cubic NaMgF3 | HSE06 | net magnetization: 0.00 Bohr magnetons per atom
K3BF6 [Fm-3m] | r2SCAN, of the electrons alone, at long wavelengths | optical index n: 1.430 | linear birefringence: 0.000
BaPt2Al2 [I4/mmm] | a learned potential, which relaxed it where DFT didn't | volume of the structure optimised with an ML potential alone: 20.69 Å^3/atom | formation energy (MLIP relaxation, no DFT): -0.896 eV per atom | distance to the convex hull for the structure optimised solely with a machine-learnt potential: 18 meV atom⁻¹
ZnV2O6 [P-1] | r²SCAN | calculated bandgap energy: 2.46 eV; vs experiment: ZnV2O6 (C2/m): band gap = 2.09 eV (powder, diffuse reflectance)
Pt3Ga5As [I-4m2] | GGA-PBEsol | net magnetization: 0.00 Bohr magnetons per atom
Nb2Pd [Fmmm] | r²SCAN | ρ_calc: 9.64 g/cm^3 | cohesive energy: 5.90 eV per atom | density of states at the Fermi energy: 0.661 per eV per atom
YBe2Al2 [I4/mmm] | PBEsol, quasi-harmonic to first order | PBEsol coefficient of linear thermal expansion (CLTE) at 300 K, averaged over the three axes: 10.6 ppm/K | linear thermal expansivity α averaged from 300 K to 1000 K using the PBEsol functional: 12.1 ppm/K | mode-averaged Grüneisen parameter at 300 K calculated with the PBEsol functional: 1.32 | (∂P/∂T)_V at 300 K from PBEsol: 2.90 MPa/K | axial thermal expansivity αa at T = 300 K using the PBEsol functional: 12.1 ppm/K | PBEsol linear thermal expansion coefficient along the b axis at 300 K: 12.1 ppm/K
RhPdPbSb [P3m1] | GGA-PBEsol | net magnetization: 0.00 Bohr magnetons per atom
hP16-WB3 | r²SCAN | r.m.s. velocity on the Fermi surface: 6.79 10⁵ m/s
WTcSb [F-43m] | r²SCAN | ρ_calc: 11.68 g/cm^3 | cohesive energy: 5.43 eV per atom | density of states at the Fermi energy: 0.116 per eV per atom
K2Pd5Se6 [R-3m] | r²SCAN | formation energy: -0.64 eV per atom
Zr2NBr2 [P-3m1] | r²SCAN | solar absorptance αs (flat surface): 55 % | plasmonic figure of merit −ε′/ε″ at 633 nm: 0.00 | R at 633 nm: 42 % | luminous transmittance in daylight (10 nm film): 59 %
K2CdTe2 [Immm] | r2SCAN+rVV10 | volume: 35.7 Å^3/atom
CaTe2Br [Cmcm] | a sum over the Fermi surface (r2SCAN on LDA's structure, without spin-orbit coupling) | degree of current spin polarization (negative when minority-spin dominated): 0.0 %
InGa2Se3 [Cm] | r2SCAN+rVV10, averaged at 300 K | mean hole effective mass mh*: 0.36 m0
K2NiH6 [Fm-3m] | DD-r2SCANH | calculated bandgap energy: 6.33 eV